{"compound": "RuB", "space_group": "P-6m2", "method": "PET-OMAD-S (machine-learned potential)", "bulk modulus B [GPa]": 303, "measured": "bulk modulus 261 GPa (powder)"}
{"compound": "Tl₂MoO₂S₂", "space_group": "C2/c", "method": "HSE12s", "bulk modulus B [GPa]": 10}
{"compound": "Ga₂Al₄P₅As", "space_group": "P3m1", "method": "SevenNet-0 (machine-learned potential)", "bulk modulus B [GPa]": 78}
{"compound": "Ba₂Cu₃O₅", "space_group": "Cmmm", "method": "MACE-MPA-0 (machine-learned potential)", "bulk modulus B [GPa]": 90}
{"compound": "BaScNi2Si2", "space_group": "P4mm", "method": "PBEsol", "bulk modulus B [GPa]": 50}
{"compound": "TaPt₂Cu", "space_group": "Pmmm", "method": "EAM (force field)", "bulk modulus B [GPa]": 206}
{"compound": "Hf₃NiIr₂Cu₃Al₃", "space_group": "Imm2", "method": "PBEsol", "bulk modulus B [GPa]": 177}
{"compound": "RbAu₃Te₂", "space_group": "P3̄m1", "method": "HSE06", "bulk modulus B [GPa]": 8}
{"compound": "ordered Hg₀.₆Zn₀.₄Te", "space_group": "Imm2", "method": "PET-MAD-S 1.6 (machine-learned potential)", "bulk modulus B [GPa]": 43}
{"compound": "Mg₂Cd₂HgTe₅", "space_group": "R3m", "method": "PET-OMat-S (machine-learned potential)", "bulk modulus B [GPa]": 35}
{"compound": "Ba₄Tl₃InBi₃As", "space_group": "Cm", "method": "MACE-MPA-0+D3(BJ) (machine-learned potential)", "bulk modulus B [GPa]": 30}
{"compound": "BaZnGaSi₂", "space_group": "I4̄m2", "method": "PET-MAD-S 1.6 (machine-learned potential)", "bulk modulus B [GPa]": 60}
{"compound": "Zn₆S₂Te₃Se", "space_group": "P1", "method": "PBEsol", "bulk modulus B [GPa]": 60}
{"compound": "Sc2InN", "space_group": "R-3m", "method": "HSE06", "bulk modulus B [GPa]": 110}
{"compound": "W₃V", "space_group": "P4/mmm", "method": "PET-OMAD-S (machine-learned potential)", "bulk modulus B [GPa]": 267}
{"compound": "CdGeTeO₆", "space_group": "P312", "method": "SevenNet-l3i5 (machine-learned potential)", "bulk modulus B [GPa]": 110}
{"compound": "AgSbAs₂", "space_group": "I4̄2d", "method": "MACE-MPA-0 (machine-learned potential)", "bulk modulus B [GPa]": 53}
{"compound": "In₅GaAs₂P₂Sb₂", "space_group": "C2", "method": "MACE-MPA-0+D3(BJ) (machine-learned potential)", "bulk modulus B [GPa]": 58}
{"compound": "Ba₂HfTaO₆", "space_group": "Fm3̄m", "method": "r2SCAN", "bulk modulus B [GPa]": 186}
{"compound": "K4AuCl3", "space_group": "Pm-3m", "method": "LDA", "bulk modulus B [GPa]": 22}
{"compound": "MoVC", "space_group": "P21/m", "method": "PBEsol", "bulk modulus B [GPa]": 258}
{"compound": "Hf₂SiN", "space_group": "Immm", "method": "r2SCAN", "bulk modulus B [GPa]": 157}
{"compound": "Ga₄NPSbAs", "space_group": "I4̄", "method": "PET-OMat-S (machine-learned potential)", "bulk modulus B [GPa]": 75}
{"compound": "W3Nb2MoRu3Ni3", "space_group": "P-1", "method": "PET-OMat-S (machine-learned potential)", "bulk modulus B [GPa]": 247}
{"compound": "SrSnSeO6", "space_group": "P312", "method": "PBE0-1/3", "bulk modulus B [GPa]": 112}
{"compound": "TiPb₂O₆", "space_group": "P3̄1m", "method": "SevenNet-0 (machine-learned potential)", "bulk modulus B [GPa]": 128}
{"compound": "Ba₄ZnCuO₆", "space_group": "C2/m", "method": "PBEsol", "bulk modulus B [GPa]": 86}
{"compound": "BeZn₂CdSe₄", "space_group": "P4̄2m", "method": "PET-OMAD-S+D3(BJ) (machine-learned potential)", "bulk modulus B [GPa]": 67}
{"compound": "Hf₃Zr₃AuSn", "space_group": "R3", "method": "PET-OMat-S (machine-learned potential)", "bulk modulus B [GPa]": 113}
{"compound": "MgHg₂S₃", "space_group": "Immm", "method": "PET-OMAD-S (machine-learned potential)", "bulk modulus B [GPa]": 72}
{"compound": "NbVW2", "space_group": "F-43m", "method": "PBEsol", "bulk modulus B [GPa]": 253}
{"compound": "BeCdHgTe₃", "space_group": "P3m1", "method": "PET-OMat-S (machine-learned potential)", "bulk modulus B [GPa]": 39}